* Co4Al3Si (P4/mmm): PET-OMat-S (machine-learned potential) ΔHf -0.59 eV atom⁻¹
* Pb2CdSeSTe (Cm): GAM (remark: doubtful: it relaxed to a cell whose proportions differ from the given one's by over 8%) mean atomic volume 32.7 A^3/atom
* InSnGaF6 (P3): r2SCAN+rVV10 (remark: doubtful) ΔHf -2.49 eV atom⁻¹
* RbLaO2 (R-3m): LDA mean atomic volume 18.6 A^3/atom; vs measured: volume 19.82 Å³/atom (diffraction)